Calculated properties

## Tl3TeBr (C2/m)
r²SCAN+rVV10 results
calculated smallest direct gap: 1.101 eV

## Rb2KTcO4 (I-4)
revPBE0 results
calculated smallest direct gap: 3.203 eV

## InYK$_2$O$_4$ (P2/m, monoclinic)
vdW-DF-cx results
calculated smallest direct gap: 2.685 eV

## Na$_3$SbS$_2$Se$_2$ (Fmm2, orthorhombic)
HSE06 results
calculated smallest direct gap: 2.558 eV

## silica (SiO$_2$) (C2, monoclinic), biaxially strained by -2.4% in the (010) plane
evGW0@r²SCAN results
calculated smallest direct gap: 9.306 eV
measured: unstrained SiO2 (P42/mnm): optical gap = 8.75 eV (single crystal, 290 K, optical absorption threshold)

## AlGa$_3$BAs$_5$ (R3m, rhombohedral)
HISS+SOC results
calculated smallest direct gap: 0.978 eV
hole effective mass m$_h$* harmonically averaged over directions: 0.182 m_0

## BeSe (P42/mnm)
r²SCAN results
calculated smallest direct gap: 3.876 eV
measured: BeSe (zincblende, F-43m): smallest direct gap = 5.5 eV (direct gap at zone centre)

## Ge3Si (P3m1), -2% biaxial strain in the (0001) plane
HSE06 results
calculated smallest direct gap: 0.887 eV

## ordered Ga$_{0.75}$Al$_{0.25}$N (R3m, rhombohedral), uniaxial strain ε = -0.8% along [11$\bar{2}$0]
r²SCAN results
calculated smallest direct gap: 2.599 eV
measured: Ga0.75Al0.25N (alloy, P63mc): band gap = 3.95 eV (film, 106 nm, 300 K, spectroscopic ellipsometry)

## GaAl3N4 (R3m), +2% biaxial strain in the (0001) plane
GW (G₀W₀@PBE) results
calculated smallest direct gap: 4.351 eV
measured: Al0.75Ga0.25N (alloy, wurtzite, P63mc): band gap = 5.25 eV (film, 300 K, deep-UV photoluminescence)

## Ga$_3$B$_4$P$_7$ (I$\bar{4}$m2, tetragonal)
HISS results
calculated smallest direct gap: 1.466 eV

## BeZn4S5 (I-4m2)
B1WC results
calculated smallest direct gap: 3.595 eV